First-principles data

GeZrO4 (Cmmm) was studied in PBEsol, where its mean atomic volume equals 11 Å^3/atom. Experiment gives GeZrO4 (I41/a) a volume of 10.41 Å³/atom (diffraction).
Within PBE, Tb2FeSi2 (C2/m) is found to have a mean atomic volume of 19 Å^3/atom. As measured, it has a volume of 19.24 Å³/atom (diffraction).
Within PBEsol, Li2VSe2 (I222) is found to have a mean atomic volume of 20 Å^3/atom.
Within AM05, ZnIn2 (I4/mcm) (+1.6% uniaxial strain along [001]) is found to have a mean atomic volume of 22 Å^3/atom.